DFT results

We ran PET-OMat-S (machine-learned potential) on Y2Cr3Al in R-3m and found that its ΔEf is 0.1 eV/atom.
When TaNbCo4 in P63mc (spins ferromagnetic) is calculated with LDA, the magnetic moment is 0.0 μ_B/atom.
We ran r2SCAN+D3(BJ) on GaAs5 in Cc (at 6 GPa) and found that its average DOS within approximately ±0.4 eV of the Fermi level is 0.279 states/eV per atom.
When Sc4SnGeSe2 in P2/m is calculated with LAK, the average DOS within approximately ±0.2 eV of the Fermi level is 0.241 states/eV per atom.
When tetragonal UNi₅Al₂ in I4/mmm is calculated with HSE (remark: doubtful: it includes the strain energy of another functional's geometry), the ΔEf is -0.5 eV/atom.
We ran HSE on monoclinic CdZn₄Se₃Te₂ in Cm ((001) biaxial strain, ε = +0.8%) and found that its volume is 27 Å³ per atom.
When trigonal Sn₃S₂Se₂Te₂ in P3m1 is calculated with r2SCAN+rVV10, the theoretical bandgap energy is 0.0 eV.
When C15H15N3O2 in P-1 (at 2 GPa) is calculated with r2SCAN+D3(BJ), the electron effective mass is 2.52 m₀.
When MgZnSn2As4 in Fmm2 is calculated with r²SCAN, the theoretical density is 4.935 g cm⁻³ and the average nearest-neighbor distance is 2.520 Å.
We ran GGA-PBEsol on rhombohedral LaYSbBi in R3m (-2% [11-20] uniaxial strain) and found that its average DOS within approximately ±0.2 eV of the Fermi level is 0.167 states/eV per atom, its average electron speed at the Fermi level is 6.119 10⁵ m/s, its energy difference ΔE with respect to the unstrained lattice is 2.365 meV/atom and its uniaxial stress σ (positive in tension) is -1.205 GPa.
We ran HSE on tetragonal Nb₂Mn in I4/mmm and found that its bulk modulus B is 213 GPa.
When FeSnPb in Ima2 (spins alternating (001) planes) is calculated with r²SCAN, the average DOS within approximately ±0.4 eV of the Fermi level is 0.456 states/eV per atom, the maximum atom-resolved spin moment is 2.776 Bohr magnetons and the energy relative to the ferromagnetically initialized state is 12.65 meV per Fe atom.
When tetragonal triuranium silicide ((100) biaxial strain, ε = +0.8%) is calculated with r²SCAN, the volume is 19 Å³ per atom. Experimentally, unstrained U3Si (I4/mcm) has a volume of 19.77 Å³/atom (diffraction).
We ran r²SCAN on rhombohedral MnNbO₃ in R-3c (magnetic moments reversed on every other (0001) plane) and found that its magnetic moment is 0.0 μ_B/atom.
We ran GGA-PBEsol on orthorhombic FeBi₂O₆ in Pnnm and found that its theoretical bandgap energy is 0.0 eV.
When rhombohedral Zr₂Ti₅C₃N₄ in R3m ((0001) biaxial strain, ε = +2.4%) is calculated with PET-OMat-S (machine-learned potential), the volume is 11 Å³ per atom.